| compound | space group | system | functional | remark | theoretical band gap [eV] | experimental value |
|---|---|---|---|---|---|---|
| rutile MgF2 | P42/mnm | (001) surface, 7.7 Å film | HSE06@PBE | - | 8.09 | bulk MgF2 (P42/mnm): band gap = 12.4 eV (reflectance) |
| LiTaO₃ (lithium tantalum oxide) | C2/m, #12 | - | HSE06 | - | 5.82 | LiTaO3 (R3c): optical gap = 4.64 eV (single crystal, optical absorption) |
| BaCaTi₂O₆ (barium calcium titanium oxide) | P4mm, #99 | - | RPBE | - | 1.87 | - |
| HInO₂ | Pmn2₁, #31 | (1 1 0)-oriented surface, 13.6 Å slab | HSE06@PBE | - | 2.82 | HInO2 (Pmn21): optical gap = 3.7 eV (at an unstated temperature, by diffuse reflectance, on a powder) |
| LiBeAs | P4/nmm | (100) surface, 5.6 Å film | HSE06@PBE | - | 1.11 | - |
| rock-salt PbTe | Fm-3m, #225 | (0 0 1)-oriented surface, 9.7 Å slab | LDA | - | 0.71 | bulk PbTe (cubic, Fm-3m): band gap = 0.29 eV (300 K) |
| LiNbO3-type MgSiO₃ | - | - | PBEsol+D3(BJ) | - | 5.44 | MgSiO3 (enstatite, Pbca): band gap = 8.8 eV (300 K, normal-incidence specular reflectance) |
| zinc-blende InBi | - | (1 1 0)-oriented surface, 7.3 Å slab | WC | - | 0.00 | - |
| Ti-Ta-W compound TiTaW₂ | Cmm2, #35 | - | PBE | - | 0.00 | - |
| B₂NP | R3m, #160 | (11-20)-oriented surface, 8.7 Å slab | HSE06 | - | 1.10 | - |
| Al3GaAs4 | P-43m | - | GW (G₀W₀@PBE) | - | 1.70 | Ga0.25Al0.75As (alloy, F-43m): band gap = 2.0 eV (300 K, indirect, Schottky barrier photoresponse) |
| HfW₂MoN₄ (hafnium tungsten molybdenum nitride) | Pm, #6 | - | r2SCAN | - | 0.00 | - |
| AlBN₂ | Pmc2₁, #26 | - | r2SCAN | - | 4.75 | - |
| CdHg₅Zn₂S₄Se₄ | Amm2, #38 | - | PBE0 | - | 1.44 | - |
| InTe (indium telluride) | I4/mcm, #140 | - | HSEsol | - | 0.00 | band gap = 0.22 eV (polycrystal, optical absorption) |
| TiSnSe₄ (titanium tin selenide) | P2₁/m, #11 | 2D sheet, 2-layer | LDA | doubtful: the gap is so narrow that the bands may be crossed or inverted | 0.07 | - |
| Si₅C₂Ge₃ | Imm2, #44 | - | PBEsol | - | 0.00 | - |
| Hf₂SSe₂Te | Pm, #6 | 2D sheet, 2-layer | LDA | - | 0.00 | - |
| PbZrSe₂S | Cm, #8 | - | r2SCAN | - | 0.00 | - |
| ferroelectric orthorhombic HfO₂ | - | - | HSE06@PBE | - | 6.29 | HfO2 (phase not stated): band gap = 5.8 eV |
| MgZnO₂ (magnesium zinc oxide) | R3m, #160 | (11-20)-oriented surface, 9.7 Å slab | HSE06 | - | 3.54 | MgZnO2 (alloy, P63mc): band gap = 4.5 eV (film) |
| Al₁₂P₁₀SbAs | Amm2, #38 | - | HSE06@PBE | - | 1.59 | - |
| Li-Al compound LiAl₃ | - | (111)-oriented film, ca. 12 Å thick | revPBE | - | 0.00 | - |
| Sc₄InN₅ (scandium indium nitride) | C2/m, #12 | - | HSE06 | - | 1.79 | - |
| high quartz (SiO₂) | - | - | revPBE | - | 5.85 | SiO2 (amorphous, fused silica): band gap = 9.0 eV (298 K) |
| Al₂PAs | R3m, #160 | (11-20)-oriented surface, 7.9 Å slab | HSE03 | - | 1.72 | - |
| Th₂SeS₅ | Pm, #6 | - | mBJ | - | 2.21 | - |
| In₄AsP₃ | P-43m, #215 | - | HSE06 | - | 0.78 | - |
| wurtzite SnC | - | (11-20)-oriented surface, d_slab = 7.1 Å, hydrogen termination | PBEsol | - | 2.59 | - |
| CuInO₂ (copper indium oxide) | R3m, #160 | (11-20)-oriented surface, 5.2 Å slab | PBE | doubtful: the gap is so narrow that the bands may be crossed or inverted | 0.03 | - |
| Ba₂TiSnO₆ (barium titanium tin oxide) | Fm-3m, #225 | - | r2SCAN | - | 3.35 | - |
| CaSn₃Ta₄O₁₄ (calcium tin tantalum oxide) | R-3m, #166 | - | PBE0 | - | 2.77 | - |